Calculated properties

face-centered cubic cobalt by r2SCAN+rVV10 → elastic modulus C12 186.4 GPa, elastic modulus C44 178.5 GPa, largest local spin magnetic moment μ_spin 1.851 Bohr magnetons; vs experiment: C12 = 160 GPa (298 K), C44 = 92 GPa (298 K); Co (cubic close-packed (fcc), nanocrystalline, Fm-3m): ordered moment = 1.8 μB (film, 21.6 nm, for Co, 300 K, SQUID magnetometry)
Pb2TiSnO6 (Pmm2) by r2SCAN → harmonic average of the effective mass of holes over crystal directions 0.639 m_0
InCr₂ (I4/mmm) by LDA → volume per atom 13.8 A^3/atom
CSi₇ (R3) by GFN1-xTB (tight binding) → volume per atom 17.3 A^3/atom
Hf2TiS3Se3 (P3m1) by optB88-vdW → volume per atom 22.8 A^3/atom
ZrTi3Si3Ge (Pm) by PBEsol → length of lattice vector a 5.082 Å, unit cell dimension b 3.685 Å, length of lattice vector c 6.636 Å, density 5.234 g/cm³, mean nearest-neighbor separation 2.521 Å, angle β between the conventional lattice vectors a and c 90.66 °
Ca₂AsCl (P3m1), ε_biax = +3% in the (0001) plane, all other strains zero by PBE → calculated band-gap energy 1.85 eV
ordered In₀.₈Al₀.₂P (R3m) by GFN1-xTB (tight binding) → Voigt–Reuss–Hill shear modulus 26.65 GPa, aggregate Young's modulus Y (VRH) 70.65 GPa, elastic modulus C11 106.4 GPa, elastic modulus C12 50.26 GPa, elastic modulus C13 44.38 GPa, elastic modulus C33 117.2 GPa
ordered Cs₀.₅Rb₀.₅Cl₀.₅I₀.₅ (R3m) by LDA → electron effective mass 0.34 m_0
niobium(V) oxide (P2₁/m), -2.4% uniaxial deformation along [100] by PBE+D3(BJ) → longest center-to-vertex distance in the O coordination polyhedron 2.196 Å, strain averaged over the two transverse directions 0.681 %
KIn2Ga (F-43m) by PBEsol → Voigt–Reuss–Hill shear modulus 2.83 GPa, aggregate Young's modulus Y (VRH) 8.25 GPa, elastic modulus C11 41.02 GPa, elastic modulus C12 26.08 GPa, elastic modulus C44 1.28 GPa, Voigt-Reuss-Hill Poisson ratio ν_VRH 0.456
ReVS3Te (P3m1) by HSEsol → calculated band-gap energy 0.00 eV
ordered In₀.₅Ga₀.₅S₀.₁₂₅Se₀.₈₇₅ (Pm), -2.4% uniaxial deformation along [010] by HSE06@PBE → calculated Eg^dir 1.403 eV
ordered Na₀.₅Li₀.₅Ni₂O₃ (P3̄m1) by MACE-MPA-0 (machine-learned potential) (remark: without LO-TO splitting) → top zone-centre optical mode 440 cm-1
gallium(III) selenide (P6₁22), pressure: 6 GPa by RPBE → harmonic average of the effective mass of holes over crystal directions 0.562 m_0
TaPb₂ScO₆ (Amm2) by TPSS (remark: doubtful) → electron effective mass 0.85 m_0
Ni₂IrSi₆ (I4/mmm) by SevenNet-l3i5 (machine-learned potential) → Voigt–Reuss–Hill shear modulus 24.56 GPa, aggregate Young's modulus Y (VRH) 70.23 GPa, elastic modulus C11 200.0 GPa, elastic modulus C12 127.2 GPa, elastic modulus C13 163.1 GPa, elastic modulus C33 210.9 GPa
ordered InP₀.₅As₀.₅ (P4̄m2), -1.2% (001) biaxial strain by PBEsol → frequency of the lowest Γ-point optical mode (negative values denote imaginary frequencies) 56.28 cm-1
InPb (R3̄m), with the lattice vectors of HgIn by PBEsol → calculated band-gap energy 0.00 eV; vs experiment: unstrained InPb (phase not stated): band gap = 0 eV (a metal, no gap)
Hg5S3Se2 (R3m) by MACE-MPA-0 (machine-learned potential) → bulk modulus 44 GPa
ilmenite sodium bismuthate by PBEsol → volume per atom 14.9 A^3/atom; vs experiment: volume = 14.30 Å³/atom (diffraction)
Y2RuMnO6 (Fm-3m) by LDA → magnetic moment per atom 0.39 μB per atom
Ga₂InScO₆ (P3̄m1), -1% (101̄0) biaxial strain by PBE → calculated band-gap energy 2.25 eV
ordered PtS₀.₅Se₁.₅ (P3m1) by PBE+D3(BJ) → ΔHf -0.39 eV per atom
TaSi₄Ge₅ (I4̄m2) by PBEsol → density 4.966 g/cm³, mean nearest-neighbor separation 2.413 Å, length of lattice vector a 3.906 Å, length of lattice vector c 28.77 Å, mean distance d_avg of the 4 nearest atoms from the Ta site 2.536 Å
MgGaAlO₄ (R3m), pressure: 6 GPa by PBEsol → relative volume variation -3.052 %
WSnO₅ (Pmn2₁), pressure: 6 GPa by SevenNet-l3i5 (machine-learned potential) → volume per atom 14.1 A^3/atom
ordered In₀.₅Al₀.₅P₀.₅As₀.₅ (Pmm2) by PET-OMAD-S (machine-learned potential) → volume per atom 24.0 A^3/atom
LiFeP (P4/nmm) by TPSS → density of states within about 0.2 eV of the Fermi energy 0.512 states/eV per atom
V₄CaO₈ (R3̄m) by revPBE (remark: doubtful: it includes the strain energy of another functional's geometry) → ΔHf -2.29 eV per atom
VMo₂TiTe₈ (Pm), -3.6% (001) biaxial strain by r2SCAN+rVV10 → density of states within about 0.4 eV of the Fermi energy 0.488 states/eV per atom
ordered CuIn₀.₅Al₀.₅O₂ (Imm2), -1% (100) biaxial strain by PBE → calculated Eg^dir 1.068 eV